Simulation summary

Within AM05, TiTaRu2 (P4/mmm) (on the lattice of TiWRu2) is found to have a D(E) averaged from about 0.2 eV below to about 0.2 eV above EF of 0.758 states/eV per atom and a mean carrier speed at the Fermi energy of 4.242 10⁵ m/s.
Within PET-MAD-S 1.6 (machine-learned potential), a two-dimensional (2D) nanosheet of ordered GeS₀.₅Se₀.₅ (+1.2% biaxial strain in its plane) (remark: doubtful: it relaxed to a cell whose proportions differ from the given one's by over 8%; without LO-TO splitting) is found to have a highest Γ-point phonon frequency of 322 cm^-1.
Within AM05, CSi₃ (P-4m2, #115) is found to have a cell volume per atom of 14.7 Å3/atom.
Ru₂LaKO₆ (P4/mmm, #123) was studied in DFT (PBE) (remark: doubtful: it includes the strain energy of another functional's geometry), where its ΔHf equals -1.74 eV/atom.
Within WC, dyscrasite (Ag₃Sb) (Pmm2, #25) (+1.6% uniaxial strain along [100]) is found to have a D(E) averaged from about 0.2 eV below to about 0.2 eV above EF of 0.292 states/eV per atom and a mean carrier speed at the Fermi energy of 8.905 10⁵ m/s.
Within HSE06 hybrid DFT, PbTiO2Se (P4/mmm) (on the lattice of PbTiO2S) is found to have a theoretical band gap of 0.34 eV.
When unstrained Nb3Sb (Pm-3n) is measured, the volume is 18.24 Å³/atom (diffraction). Within DFT (PBE), Nb3Sb (Pm-3n) (-1% uniaxial strain along [110]) is found to have a cell volume per atom of 18.4 Å3/atom.
CoMgCr4O8 (F-43m) was studied in r2SCAN meta-GGA (remark: not the ground state), where its largest local magnetic moment (spin contribution) equals 2.913 μB.
Within GFN1-xTB (tight binding), a two-dimensional (2D) nanosheet of ordered TiSe₀.₂₅S₁.₇₅ (-0.75% uniaxial strain along a shortest lattice vector) (remark: doubtful: the cells may differ in a second way, such as a distortion that only some of them made, so their differences needn't come from the stated change) is found to have a theoretical band gap of 0.43 eV.
rhombohedral MoS₂ was studied in PBE0, where its theoretical lowest direct bandgap equals 2.999 eV.
ZnSnSi2O7 (C2) was studied in MACE-MPA-0 (machine-learned potential) (remark: without LO-TO splitting), where its highest Γ-point phonon frequency equals 1094 cm^-1.
Pt₆Ge₂Si (P-62m, #189) (+2% uniaxial strain along [1-100], other dimensions held) was studied in r2SCAN meta-GGA, where its D(E) averaged from about 0.2 eV below to about 0.2 eV above EF equals 0.195 states/eV per atom.